According to SevenNet-l3i5+D3(BJ) (machine-learned potential), Al2SbPO8 [P222, #16] (remark: without LO-TO splitting) has a maximum zone-center phonon frequency (no LO-TO splitting) of 1041 1/cm.

At the PET-OMat-S (machine-learned potential) level, InB6Sb7 [R3m, #160] shows an average volume per atom of 20.6 Å³/atom.

According to DFT-PBEsol, wolframite-type gallium orthotantalate has a Θ_D (elastic) of 500.2 K.

At the PBE+U level, AgMnSi3O8 [Pc, #7] shows a unit-cell edge length a of 8.377 Å, a b-axis length of 4.998 Å, a unit-cell parameter c of 11.30 Å and a β (conventional cell) of 127.6 °.

According to LAK, CoPt [Pm-3m, #221] has a N(E) within ~0.2 eV of E_F of 0.728 states/eV per atom, a mean Fermi velocity ⟨v_F⟩ of 5.026 10⁵ m/s, a degree of spin polarisation around E_F of -73.16 % and a max. atomic spin moment m_s of 2.245 μ_B. Experimentally, CoPt (P4/mmm) has an ordered moment of 1.7 μB (powder, for Co, neutron diffraction).

According to LAK, chromium(III) nitride [I4/mmm, #139] has an average volume per atom of 9.3 Å³/atom. In experiments on CrN (Fm-3m), the volume is 8.92 Å³/atom (diffraction).

At the MACE-MPA-0 (machine-learned potential) level, NaLaZr2O6 [I-42m, #121] shows an energy per atom referenced to the Imm2 structure of 19.18 meV/atom.

According to DFT-PBEsol, Zn2SSe [P3m1] (-1.5% uniaxial strain along [0001]) has a computed band gap of 1.54 eV.

At the rVV10 level, GaGe2SbTe5 [P3m1, #156] (-0.75% biaxial strain in the (0001) plane) shows a N(E) within ~0.2 eV of E_F of 0.353 states/eV per atom, a strain energy per atom of 0.778 meV/atom and an average in-plane stress (σ_xx + σ_yy)/2 (tensile > 0) of -0.479 GPa.

At the DFT-PBE level, SrCu2Ge2 [I4/mmm, #139] (on the lattice of LaCu2Ge2) shows a N(E) within ~0.2 eV of E_F of 0.315 states/eV per atom.

At the PW91 level, WTi3Si4 [Pmm2, #25] (-1% biaxial strain in the (010) plane) shows a N(E) within ~0.2 eV of E_F of 0.464 states/eV per atom.

At the revPBE level, rocksalt niobium(IV) carbide [Fm-3m, #225] shows a formation enthalpy of -0.62 eV/atom. Experimentally, it has a formation enthalpy of -140.6 kJ/mol, or -0.7286 eV/atom (face-centred cubic).